Simulation summary

According to DFT-r2SCAN, a sheet of AuGaSSe has a near-Fermi-level density of states (DOS, window half-width ≈ 0.2 eV) of 0.606 states/eV per atom. According to DFT-PBEsol, CdZn2Al2O6 [R3m] has an average electron effective mass of 0.29 m₀. At the DFT-PBE level, Sc4AlN5 [C2/m] (+3% biaxial strain in the (010) plane) (remark: doubtful: the gap is so narrow that the bands may be inverted) shows an average electron effective mass of 0.28 m₀. According to DFT-PBEsol, Ge3As4 [P31c, no. 159] has a ΔEf of 0.13 eV per atom. According to MS2, manganous bromide (MnBr2) [C2/m, no. 12] (+1.6% biaxial strain parallel to (001)) has a calculated bandgap of 2.65 eV. In experiments on MnBr2 (P-3m1), the band gap is 4.4 eV (film, 1 layer, 1.7 K, scanning tunnelling spectroscopy). According to PBE+D3, Sr2PbSnO6 [I4/m, no. 87] (pressure: 6 GPa) has a volume per atom of 13.8 Å³ per atom. According to DFT-PBE, ordered Sc0.5Ga0.5N [R-3m, no. 166] has a calculated bandgap of 1.48 eV. According to GW (G₀W₀@PBE), yttrium monoaluminate (YAlO3) [R32, no. 155] has a calculated bandgap of 6.13 eV. According to PBE+D3(BJ), ScVTe4 [P-6m2] has a calculated bandgap of 0.00 eV. According to DFT (LDA), PbZnSSe [P3m1, no. 156] (uniaxial [0001] strain of +3%, laterally clamped) has a strain-induced change in total energy of 1.066 meV/atom and a σ_uniaxial (tensile > 0) of 0.453 GPa. At the HSE06@PBE level, rhombohedral germanium(II) telluride (+1.5% biaxial strain parallel to (0001)) shows a calculated Eg (direct) of 1.044 eV. According to MACE-MPA-0 (machine-learned potential), TaCrMoC3 [P3m1] (remark: without LO-TO splitting) has a highest optical phonon frequency at Γ of 571 cm-1. According to PET-OMAD-S+D3(BJ) (machine-learned potential), HfZrSSe3 [P3m1, no. 156] (+1.5% biaxial strain parallel to (0001)) has a lowest ω_opt(Γ) (< 0 if imaginary) of 35.24 cm-1. At the DFT-PBE level, TiMnB3C [Pbam] shows a maximum local spin moment of 0.000 μ_B. According to DFT-PBEsol, Cd2ZnSeTe2 [Imm2, no. 44] has a calculated Eg (direct) of 0.514 eV. According to PET-OMat-S (machine-learned potential), ordered ZrGe0.5Si1.5 [C2/m, no. 12] has a ΔEf of -0.64 eV per atom.